First-principles data

| crystal | symmetry | case | theory | remark | result | measured |
|---|---|---|---|---|---|---|
| antiperovskite Cr<sub>3</sub>GaN | - | - | DFT (PBE) | - | mean atomic volume 11.2 Å3/atom | - |
| CuPt-type In<sub>0.5</sub>Al<sub>0.5</sub>P | - | - | revPBE | - | electron band mass 0.33 mₑ | - |
| CaZn<sub>2</sub>Ga<sub>2</sub> | P4/nmm, tetragonal | - | PET-OMAD-S (machine-learned potential) | - | formation enthalpy -0.37 eV atom⁻¹ | - |
| V2SnSiO8 | Imm2 | on the lattice of SnSiGe2O8 | DFT (PBEsol) | - | mean nearest-neighbor separation 1.834 Å; ⟨d<sub>NN</sub>⟩ (V site, 6-fold coordination) 1.921 Å | - |
| Ta<sub>3</sub>C<sub>2</sub> | P6<sub>3</sub>/mmc, hexagonal | - | MACE-MPA-0 (machine-learned potential) | doubtful: the cell is unstable against strain in DFT | C11 408.5 GPa; C12 109.0 GPa; C13 155.6 GPa; C33 451.9 GPa; C44 -750.1 GPa | - |
| cubic LaCoO<sub>3</sub> | Pm-3m, cubic | under an applied pressure of 5 GPa | WC | - | density of electronic states g(E) within roughly 0.2 eV on either side of the Fermi level 0.823 states/eV per atom; spin polarization near the Fermi level -79.86 % | - |
| CrVO<sub>4</sub>-III | - | under uniaxial strain of -1.5% in the [001] direction, other dimensions fixed | HSE06 hybrid DFT | - | calculated bandgap energy 3.09 eV | CrVO4 (Cmcm): optical gap 2.62 eV (from a Tauc plot for direct transitions, at room temperature, by optical absorption, on a pressed polycrystalline pellet) |
| dhcp Al | - | +2% equibiaxial strain in (0001) | r2SCAN meta-GGA | - | mean atomic volume 16.4 Å3/atom | unstrained Al (Fm-3m): volume 16.41 Å³/atom (diffraction) |